formula & symmetry & case & functional & remark & calculated band-gap energy [eV] & experiment \\
\hline
Mn6GaGe & P-6m2 & - & DFT-HSE06 & - & 0.00 & - \\
PbHf$_{3}$In$_{4}$Te$_{4}$ & Pm, No. 6 & - & r²SCAN+D3(BJ) & - & 0.00 & - \\
LiGeNO & Pmmn, No. 59 & - & PBE0-1/3 & - & 4.81 & - \\
SnBa$_{4}$Br$_{10}$ & I4/m, No. 87 & - & DFT-PBEsol & - & 3.43 & - \\
TiVB2 & Amm2 & - & DFT-HSE06 & - & 0.00 & - \\
L12 Co$_{3}$Ti & - & +3% equibiaxial strain in (110) & MVS & doubtful & 0.00 & - \\
RuAg$_{2}$Br$_{6}$ & R-3, No. 148 & - & r²SCAN+rVV10 & - & 0.00 & - \\
WTeO6 & P3 & - & HSEsol & - & 3.46 & - \\
Sb4Se3 & R-3m & -1.5% biaxial strain in the (0001) plane & TASK & - & 0.00 & - \\
RbBeP & P63/mmc & - & optPBE-vdW & - & 0.93 & - \\
Pd$_{3}$Ni$_{3}$Ta$_{2}$Mg$_{4}$ & P4/mmm, No. 123 & at the lattice parameters of Mg$_{4}$Ta$_{2}$Pd$_{3}$Pt$_{3}$ & PBEsol+DMFT & - & 0.00 & - \\
Zn$_{2}$CdMgSe$_{4}$ & I-42m, No. 121 & - & M05-2X & - & 4.74 & - \\
Ge$_{5}$Se$_{3}$Te$_{2}$ & C2/m, No. 12 & at p = 1.5 GPa & DFT-r2SCAN & - & 0.18 & - \\
cubic SmRh$_3$B & Pm-3m & - & DFT-PBEsol & - & 0.00 & - \\
GaScY$_{2}$O$_{6}$ & R-3, No. 148 & at the lattice parameters of Y$_{2}$ScAlO$_{6}$ & LDA+U & - & 4.55 & - \\
CrB$_{3}$ & R-3m, No. 166 & at the lattice parameters of WB$_{3}$ & SCAN+rVV10 & - & 0.00 & - \\
Al$_{4}$Ga$_{4}$TeSe$_{7}$ & P3m1, No. 156 & +1.5% equibiaxial strain in (0001) & HSE06+D3(BJ) & - & 1.60 & - \\
Al$_{2}$PtRu & P4/mmm, No. 123 & - & DFT-r2SCAN & - & 0.00 & - \\
YSb & Pm-3m & on the lattice of LaSb & rVV10 & - & 0.00 & - \\
TiCdBaSe$_{4}$ & P2$_{1}$/m, No. 11 & +2% equibiaxial strain in (100) & EV93 & - & 1.60 & - \\
Ag$_{2}$SiSe$_{2}$S & Cmc2$_{1}$, No. 36 & - & RS-DDH & - & 1.62 & - \\
OsK$_{3}$S$_{4}$ & I4/mmm, No. 139 & - & DFT-PBEsol & - & 0.00 & - \\
UO3 & Pm-3m & - & LAK & - & 1.90 & band gap = 2.17 eV (experimental value quoted from Idriss) \\
CdHgZn2S4 & I-42m & on the lattice of MgHgZn2S4 & DSH & - & 2.42 & - \\